Simulation summary

tetragonal perovskite SRO in I4/mcm, no. 140 by PBEsol => magnetization M 0.35 μ_B/atom [measured: SrRuO3 (orthorhombic): saturation moment per atom = 0.28 μB (low temperature)]
Co5Pt2SiGe3 in P-6m2, at 6 GPa by PBEsol => magnetization M 0.34 μ_B/atom
BaPbRu2O6 in I-42m, no. 121 by r2SCAN => magnetization M 0.40 μ_B/atom
A15 vanadium-gallium, FM state by PBEsol => magnetization M 0.00 μ_B/atom
NdNiPdAl3 in P63/mmc, -0.5% biaxial strain in the (0001) plane by PBEsol => magnetization M 0.54 μ_B/atom
GeCrTe3 in R-3, no. 148, (0001) plane strained biaxially by +2% by LDA => magnetization M 0.60 μ_B/atom [measured: GeCrTe3 (R-3): net moment = 0.6 μB/atom (roughly, at 2 K, by SQUID magnetometry, on a single crystal)]
VSn2S2Se4 in C2/m by PBE => magnetization M 0.12 μ_B/atom
cubic SrVO3 in Pm-3m, at 12 GPa by PBE+U (remark: doubtful) => magnetization M 0.20 μ_B/atom
NaKNiF4 in I4mm, no. 107, (001) plane strained biaxially by +1.2% by PBE+U => magnetization M 0.29 μ_B/atom
Pb3NiNb2O9 in Cm, no. 8 by r2SCAN => magnetization M 0.13 μ_B/atom
FeAu2Ni in P4/mmm by PBE (remark: not the ground state) => magnetization M 0.94 μ_B/atom
NaCrSi3O8 in Pc, no. 7 by r2SCAN => magnetization M 0.23 μ_B/atom
CeRhIn5 in P4/mmm, no. 123, -3.6% equibiaxial strain in (001), other strain components zero by PBE => magnetization M 0.11 μ_B/atom
CdCoSeTe in Cm by PBE => magnetization M 0.00 μ_B/atom
Ni3Au in R-3m, no. 166 by LDA => magnetization M 0.43 μ_B/atom [measured: Ni0.75Au0.25 (alloy, Fm-3m): saturation moment per atom = 0.32 μB (quenched solid solution, from saturation magnetisation extrapolated to 0 K)]
Sr2TiMnO6 in Fm-3m, no. 225, [001]–[110] shear strain: +1.8% by LDA => magnetization M 0.30 μ_B/atom
InFeO3 in R3c, no. 161, FM state by PBE+U => magnetization M 1.00 μ_B/atom
TiVFe2 in P4/mmm, no. 123 by PBEsol => magnetization M 0.16 μ_B/atom
CuZr in Pm-3m by PBEsol (remark: doubtful) => magnetization M 0.08 μ_B/atom
FeCl2 in R-3m, +1.5% biaxial strain in the (0001) plane, other dimensions held by vdW-DF2 => magnetization M 1.33 μ_B/atom [measured: unstrained FeCl2 (R-3m): saturation moment per atom = 1.467 μB (single crystal, in a saturating field, 4.2 K, saturation magnetisation above the metamagnetic transition)]
MnCoB8 in P2/m, no. 10 by rSCAN => magnetization M 0.17 μ_B/atom
manganese titanate-II by PBE => magnetization M 0.00 μ_B/atom
Co3Mn2S2 in R-3m, no. 166, (0001) plane strained biaxially by -1.5% by PBE => magnetization M 1.03 μ_B/atom
La2MnCoSi2 in P-4m2, no. 115, +2% equibiaxial strain in (001), other strain components zero by PW91 => magnetization M 0.15 μ_B/atom
NiFe in R-3m, no. 166, uniaxial strain ε = -0.5% along [0001] by PBEsol => magnetization M 1.57 μ_B/atom [measured: unstrained Fe0.5Ni0.5 (alloy, Fm-3m): saturation moment per atom = 1.65 μB (magnetisation)]
ordered MnSe0.75Te0.25, ultrathin sheet, uniaxial Δa/a_0 = +0.75%, with a the shortest lattice vector by PBEsol => magnetization M 0.69 μ_B/atom
BiMn2VO7 in Cm, +2% biaxial strain in the (001) plane by LAK => magnetization M 0.73 μ_B/atom
AgFeF4 in Cmmm, no. 65 by PBE+U => magnetization M 0.00 μ_B/atom
C15 ZrMn2 in Fd-3m, no. 227 by PW91 => magnetization M 0.50 μ_B/atom
FeMn2Pt in Pmmm, no. 47 by r2SCAN (remark: not the ground state) => magnetization M 2.39 μ_B/atom
MgMn2Te3 in P-3m1, no. 164 by PBEsol => magnetization M 0.00 μ_B/atom
KCoF3 in P4/mmm, -3% uniaxial strain along [100], other dimensions held by PBEsol => magnetization M 0.00 μ_B/atom